First-principles data

Calculations on a (11-20) slab of RhCo [P-6m2, No. 187] (slab thickness = 6.6 Å) with DFT-PBE yield a mean nearest-neighbour (NN) spacing of 2.479 Å, a geometric slab thickness excluding atomic radii of 5.269 Å and a separation of the closest pair of atoms of 2.397 Å.

With DFT-PBEsol, we obtain for a (100) slab of epsilon-Cu3Sn [Pmmn, No. 59] (slab thickness = 8.5 Å) a mean nearest-neighbour (NN) spacing of 2.598 Å, a geometric slab thickness excluding atomic radii of 6.783 Å and a separation of the closest pair of atoms of 2.555 Å.

Calculations on PtSSe [P3m1] with PBE+D3(BJ) yield an a-axis lattice constant of 3.640 Å and a lattice parameter c of 10.31 Å.

With DFT (LDA), we obtain for gamma-TiCu a cell volume per atom of 13.4 Å3/atom. When TiCu (P4/nmm) is measured, the volume is 14.22 Å³/atom (diffraction).

Calculations on the (11-20) surface of PtCuAl4 [R-3m] (4.1 Å film) with DFT (r2SCAN) yield an E_vac − EF of 4.52 eV.

With PET-MAD-S 1.6+D3(BJ) (machine-learned potential), we obtain for S [P3121, No. 152] a cell volume per atom of 25.0 Å3/atom. When S (Fddd) is measured, the volume is 25.78 Å³/atom (diffraction).

With DFT-PBEsol, we obtain for tetragonal ZrO2 a theoretical energy gap of 3.98 eV. When it is measured, the band gap is 5.8 eV (tetragonal).

Calculations on a (0001) slab of rhombohedral YOF (slab thickness = 6.3 Å) with HSE06@PBE yield an ionization potential (IP) of 7.60 eV.